First-principles data

Formula  Space group  System  Functional  Remark  Average volume per atom [Å^3/atom]  measured
Zr2CN  P63/mmc  -  MACE-MPA-0 (machine-learned potential)  -  12.9  -
CaTi2Ga4  I4/mmm, #139  -  PET-OMAD-S (machine-learned potential)  -  17.2  -
LaIn2O4I  P4/mmm, #123  -  MACE-MPA-0 (machine-learned potential)  -  18.0  -
TaMoRu2Au2  Amm2, #38  -  r²SCAN  -  16.0  -
ReRh2Al3  P4/mmm  -  PET-OMat-S (machine-learned potential)  -  13.8  -
Ag2SiTe3  Cmc21, #36  -  LDA  -  29.0  -
Al5P2As2Bi  R3m, #160  under biaxial strain of -0.5% in the (0001) plane  HSE  -  23.3  -
ScPd2Ag  P4/mmm, #123  -  r²SCAN  -  16.2  -
MnSiAl  P42/mmc, #131  -  GGA-PBEsol  -  14.2  -
TiWCu  I4mm, #107  -  SevenNet-l3i5 (machine-learned potential)  doubtful: it relaxed to a cell whose proportions differ from the given one's by over 8%  14.8  -
BaNiIn  P-6m2  -  GGA-PBEsol  -  27.3  -
Ta5Mo  Cmmm  -  r2SCAN+SOC  -  17.6  -
BeZnSe2  Pna21, #33  -  optB86b-vdW+U  -  19.8  -
Lu2RuP  Amm2, #38  -  GGA-PBEsol  -  18.9  -
RuSn  Pm-3m, #221  -  rev-vdW-DF2  -  17.4  -
V2W3C2N3  P-6m2  -  LDA  -  9.5  -
BiSeO  I4/mmm  at 4 GPa  MACE-MPA-0 (machine-learned potential)  -  20.2  -
TiAl3-type Pd3In  I4/mmm  +0.75% uniaxial strain along [110]  r²SCAN  -  16.0  -
Ge3SnO8  Pmmm, #47  -  r2SCAN+rVV10  -  10.0  -
Rb5NaS2Te  P4/mmm  -  LDA  -  45.8  -
Rb2PdSeS  C2/m, #12  -  SCAN+rVV10  -  27.4  -
V2Co3Al  P4/mmm, #123  -  GGA-PBEsol  -  11.6  -
Cr3Si-type Nb3Rh  -  under biaxial strain of +2% in the (111) plane  r²SCAN  -  17.4  unstrained Nb3Rh (Pm-3n): volume = 16.73 Å³/atom (diffraction)
Mo3Al5  Fmm2, #42  -  SCAN  -  15.3  -